Q: What does PET-OMAD-S (machine-learned potential) give for cubic LiMg2Pt (Fm-3m, No. 225) ((111) plane strained biaxially by -1%) (remark: without LO-TO splitting)?
A: The maximum zone-center phonon frequency (no LO-TO splitting) is 370 cm^-1.

Q: What does PET-OMat-S (machine-learned potential) give for orthorhombic CoIrNiSi6 (Imm2, No. 44) (remark: without LO-TO splitting)?
A: The maximum zone-center phonon frequency (no LO-TO splitting) is 394 cm^-1.

Q: What does SevenNet-0 (machine-learned potential) give for hexagonal Co9Fe (P-6m2, No. 187) (remark: without LO-TO splitting)?
A: The maximum zone-center phonon frequency (no LO-TO splitting) is 290 cm^-1.

Task: estimate the LDA result for cubic K3NaS2 (Fd-3m, No. 227) (cell parameters taken from NaAg3S2) (remark: without LO-TO splitting).
Answer: maximum zone-center phonon frequency (no LO-TO splitting) 377 cm^-1

Task: estimate the PBEsol result for rhombohedral N8Si5Zr (R-3m, No. 166) (remark: without LO-TO splitting).
Answer: maximum zone-center phonon frequency (no LO-TO splitting) 926 cm^-1

Task: estimate the vdW-DF-C09 result for trigonal CdHgSTe (P3m1, No. 156) ((0001) plane strained biaxially by -0.5%) (remark: without LO-TO splitting).
Answer: maximum zone-center phonon frequency (no LO-TO splitting) 267 cm^-1

Q: What does GFN1-xTB (tight binding) give for GeSi2 (P3m1) (-1% uniaxial strain along [0001]) (remark: without LO-TO splitting)?
A: The maximum zone-center phonon frequency (no LO-TO splitting) is 440 cm^-1.

Q: What does MACE-MPA-0 (machine-learned potential) give for trigonal B3In2N6Sc (P31m, No. 157) (remark: without LO-TO splitting)?
A: The maximum zone-center phonon frequency (no LO-TO splitting) is 999 cm^-1.

Q: What does SevenNet-0 (machine-learned potential) give for ZnCo2Ge (Fm-3m) (on the lattice of FeCo2Ge) (remark: without LO-TO splitting)?
A: The maximum zone-center phonon frequency (no LO-TO splitting) is 210 cm^-1.

Task: estimate the PBEsol result for tetragonal O6Pb2SnZr (P4/mmm, No. 123) (cell parameters taken from Ba2ZrSnO6) (remark: without LO-TO splitting).
Answer: maximum zone-center phonon frequency (no LO-TO splitting) 697 cm^-1

Q: What does PBE give for trigonal SeTeZn2 (P3m1, No. 156) ((11-20) in-plane biaxial strain of +1.5%, no out-of-plane cell relaxation) (remark: without LO-TO splitting)?
A: The maximum zone-center phonon frequency (no LO-TO splitting) is 185 cm^-1.

Task: estimate the MACE-MPA-0 (machine-learned potential) result for monoclinic Al2GeO7Si (Cm, No. 8) (remark: without LO-TO splitting).
Answer: maximum zone-center phonon frequency (no LO-TO splitting) 1081 cm^-1

Q: What does SevenNet-l3i5 (machine-learned potential) give for BaHfZn2 (P4/mmm) (+1% uniaxial strain along [110]) (remark: doubtful: it relaxed to a cell whose proportions differ from the given one's by over 8%; without LO-TO splitting)?
A: The maximum zone-center phonon frequency (no LO-TO splitting) is 163 cm^-1.

Task: estimate the LDA result for cubic Ge2Si (Fm-3m, No. 225) (cell parameters taken from Ni2Si) (remark: without LO-TO splitting).
Answer: maximum zone-center phonon frequency (no LO-TO splitting) 496 cm^-1

Task: estimate the PET-OMat-S (machine-learned potential) result for Ti2TaAlRu4 (P4/mmm) (remark: without LO-TO splitting).
Answer: maximum zone-center phonon frequency (no LO-TO splitting) 358 cm^-1

Q: What does r2SCAN give for tetragonal In2PSb (P-4m2, No. 115) (remark: without LO-TO splitting)?
A: The maximum zone-center phonon frequency (no LO-TO splitting) is 280 cm^-1.

Task: estimate the PET-OMat-S (machine-learned potential) result for CrB-type CaSi (Cmcm) (remark: without LO-TO splitting).
Answer: maximum zone-center phonon frequency (no LO-TO splitting) 377 cm^-1
Measurements on CaSi (Cmcm) find a highest zone-centre phonon of 355.9 cm⁻¹ (film, micro-Raman at room temperature).

Task: estimate the PBE result for tetragonal CdLi2P2Zn (P-4m2, No. 115) ([100] axis strained uniaxially by -1%) (remark: without LO-TO splitting).
Answer: maximum zone-center phonon frequency (no LO-TO splitting) 366 cm^-1

Task: estimate the GFN1-xTB (tight binding) result for tetragonal GeSi9 (I-4m2, No. 119) (remark: without LO-TO splitting).
Answer: maximum zone-center phonon frequency (no LO-TO splitting) 440 cm^-1

Task: estimate the SevenNet-l3i5 (machine-learned potential) result for Ca2ZrPbO6 (P4/mmm) (remark: without LO-TO splitting).
Answer: maximum zone-center phonon frequency (no LO-TO splitting) 733 cm^-1

Q: What does PET-OMAD-S+D3(BJ) (machine-learned potential) give for monoclinic Al3As4Ga3P2 (Cm, No. 8) (remark: without LO-TO splitting)?
A: The maximum zone-center phonon frequency (no LO-TO splitting) is 432 cm^-1.

Q: What does PET-OMat-S (machine-learned potential) give for tetragonal TaW7 (P-4m2, No. 115) (remark: without LO-TO splitting)?
A: The maximum zone-center phonon frequency (no LO-TO splitting) is 255 cm^-1.

Task: estimate the SevenNet-l3i5 (machine-learned potential) result for orthorhombic Ga2Pt3Zn3 (Pmm2, No. 25) (remark: without LO-TO splitting).
Answer: maximum zone-center phonon frequency (no LO-TO splitting) 216 cm^-1

Task: estimate the RPBE result for cubic InN4Sc3 (Pm-3m, No. 221) (cell parameters taken from Sc3TiN4) (remark: without LO-TO splitting).
Answer: maximum zone-center phonon frequency (no LO-TO splitting) 575 cm^-1

Task: estimate the rev-vdW-DF2 result for hexagonal BN (boron nitride) (P-6m2, No. 187) ((0001) plane strained biaxially by +1.5%) (remark: without LO-TO splitting).
Answer: maximum zone-center phonon frequency (no LO-TO splitting) 1264 cm^-1
When unstrained BN (hexagonal, AA' stacking, P63/mmc) is measured, the highest zone-centre phonon is 1366 cm⁻¹ (Raman spectroscopy).

Task: estimate the SevenNet-0 (machine-learned potential) result for tetragonal AlLa2O6Ru (P4/mmm, No. 123) (remark: without LO-TO splitting).
Answer: maximum zone-center phonon frequency (no LO-TO splitting) 708 cm^-1

Task: estimate the PBE result for trigonal CdPbTe2 (P3m1, No. 156) (remark: without LO-TO splitting).
Answer: maximum zone-center phonon frequency (no LO-TO splitting) 130 cm^-1

Task: estimate the PBEsol result for c-silicon (remark: without LO-TO splitting).
Answer: maximum zone-center phonon frequency (no LO-TO splitting) 516 cm^-1
In experiments on it, the highest zone-centre phonon is 520.9 cm⁻¹ (Raman).

Task: estimate the r2SCAN result for TaNbAs2 (Imm2) (+1% biaxial strain in the (001) plane) (remark: without LO-TO splitting).
Answer: maximum zone-center phonon frequency (no LO-TO splitting) 260 cm^-1

Q: What does PBE give for cubic TiW (Pm-3m, No. 221) ([111] axis strained uniaxially by +2.4%) (remark: without LO-TO splitting)?
A: The maximum zone-center phonon frequency (no LO-TO splitting) is 239 cm^-1.

Q: What does MACE-MPA-0 (machine-learned potential) give for tetragonal FeLaPS (P4/nmm, No. 129) (remark: without LO-TO splitting)?
A: The maximum zone-center phonon frequency (no LO-TO splitting) is 353 cm^-1.

Task: estimate the LDA result for rhombohedral ZnSiO3 (zinc metasilicate) (R32, No. 155) (remark: without LO-TO splitting).
Answer: maximum zone-center phonon frequency (no LO-TO splitting) 816 cm^-1